## monoclinic Ge3Si5 [Cm], at 2 GPa
GFN1-xTB (tight binding) results
calculated Eg: 0.16 eV

## tetragonal In4Ga3AlN8 [P-4]
HSE06@PBE results
calculated Eg: 1.62 eV

## tetragonal Nb8Ni2SnSi [P422]
vdW-DF results
calculated Eg: 0.00 eV

## hexagonal Zr3Si3N8 [P-6], on the lattice of Ge3Si3N8
vdW-DF2 results
remark: doubtful: a control may not isolate what it is meant to, or may not be quite as described
calculated Eg: 1.23 eV

## cubic CaMg [Pm-3m]
LDA results
calculated Eg: 0.00 eV

## hexagonal MgTe [P6_3mc]
HSE06@PBE results
calculated Eg: 3.11 eV
observed: MgTe (phase not stated): band gap 3.49 eV

## cubic Al3InSb4 [Pm-3m]
PBEsol results
calculated Eg: 0.00 eV

## NaCu3Ru2S6 [C2/m], +2.25% shear strain between [100] and [010]
PBE results
calculated Eg: 0.00 eV

## FeSi-type RuGe, at 6 GPa
r2SCAN results
calculated Eg: 0.20 eV
observed: RuGe (B20 cubic, P213) at ambient pressure: band gap 0.15 eV (ceramic, electrical resistivity)

## orthorhombic TiNbAl6 [Cmmm], -0.5% uniaxial strain along [100]
PBE results
calculated Eg: 0.00 eV

## TaNbAsP [Pmm2], +1.6% uniaxial strain along [010]
r2SCAN results
calculated Eg: 0.00 eV

## SnGeO4 [Cmmm]
r2SCAN results
calculated Eg: 1.83 eV

## tetragonal RbAu4In2 [I4/mcm]
PBEsol results
calculated Eg: 0.00 eV

## hexagonal SnWS4 [P-6m2]
LDA (VWN) results
calculated Eg: 0.00 eV

## orthorhombic FeSb2 [Pnnm], started as Pnn2
r2SCAN results
remark: doubtful: so small a gap may close between the k-points
calculated Eg: 0.06 eV
observed: band gap 0.03 eV (single crystal, thermally activated resistivity)

## trigonal Ta4NbVC2N4 [P3m1]
BLYP results
calculated Eg: 0.00 eV